Simulation summary

GGA-PBEsol gives metallic silver (Fm-3m) a volume per atom of 16.6 A^3/atom. In the lab, it shows a volume of 17.05 Å³/atom (293 K, diffraction).
r²SCAN predicts that tungsten(VI) sulfide (Imma) has a volume per atom of 19.4 A^3/atom.
HSE gives CaMoB4 (P6/mmm) a volume per atom of 9.9 A^3/atom.
rVV10 predicts that Ga2In2Se3Te (R3m) has a volume per atom of 29.5 A^3/atom.
GFN1-xTB (tight binding) predicts that SnSi3 (Pmma) (-3% uniaxial strain along [001]) has a volume per atom of 24.1 A^3/atom.
HSE predicts that Cs2K2Cd4AsP3 (Cm) has a volume per atom of 31.2 A^3/atom.
PET-OMat-S (machine-learned potential) gives lime (CaO) (+0.8% uniaxial strain along [110]) a volume per atom of 14.2 A^3/atom. When unstrained CaO (Fm-3m) is measured, the volume is 13.94 Å³/atom (298 K, diffraction).
r²SCAN predicts that In4NAs3 (Amm2) (-2.25% biaxial strain in the (001) plane) has a volume per atom of 24.4 A^3/atom.
TM predicts that InKF2Cl2 (P4/mmm) has a volume per atom of 23.6 A^3/atom.
GGA-PBEsol gives lithium aluminum ditelluride (P-3m1) a volume per atom of 23.6 A^3/atom.
SevenNet-0 (machine-learned potential) predicts that lithium metastannate (Cmmm) has a volume per atom of 10.8 A^3/atom.
r²SCAN predicts that rock-salt magnesium selenide has a volume per atom of 20.4 A^3/atom.
SevenNet-0 (machine-learned potential) gives SnMg3SrN4 (Cm) (+0.75% biaxial strain in the (001) plane) a volume per atom of 14.7 A^3/atom.
PET-OMAD-S (machine-learned potential) predicts that dihafnium nitride (R-3m) has a volume per atom of 15.1 A^3/atom.
SevenNet-0 (machine-learned potential) gives BiSc3As4O16 (P2) a volume per atom of 11.7 A^3/atom.
r²SCAN gives lonsdaleite elemental silicon (+0.5% uniaxial strain along [0001]) a volume per atom of 20.2 A^3/atom. In the lab, unstrained Si (Fd-3m) shows a volume of 20.02 Å³/atom (300 K, diffraction).
OFR2 predicts that Cu3Au-type Pt3Mn has a volume per atom of 14.7 A^3/atom. Measurements on it find a volume of 14.83 Å³/atom (diffraction).
r²SCAN gives GaIn3SbAs3 (Amm2) (+3.6% biaxial strain in the (100) plane) a volume per atom of 30.1 A^3/atom.
MS-B86bl predicts that CdCaPH (P6_3mc) has a volume per atom of 19.6 A^3/atom.
HSE predicts that Cd2RaSb2 (P-3m1) has a volume per atom of 34.0 A^3/atom.
PET-MAD-S 1.6+D3(BJ) (machine-learned potential) gives Na3AsS4 (I-43m) a volume per atom of 21.0 A^3/atom.
HSE gives PbSnSr2O6 (Cm) a volume per atom of 15.6 A^3/atom.
r2SCAN+SOC gives PtTa (Cmcm) (-3% biaxial strain in the (010) plane) a volume per atom of 16.0 A^3/atom.
MACE-MPA-0 (machine-learned potential) gives AuGeTe4 (C2/m) (+1.2% biaxial strain in the (010) plane) a volume per atom of 28.7 A^3/atom.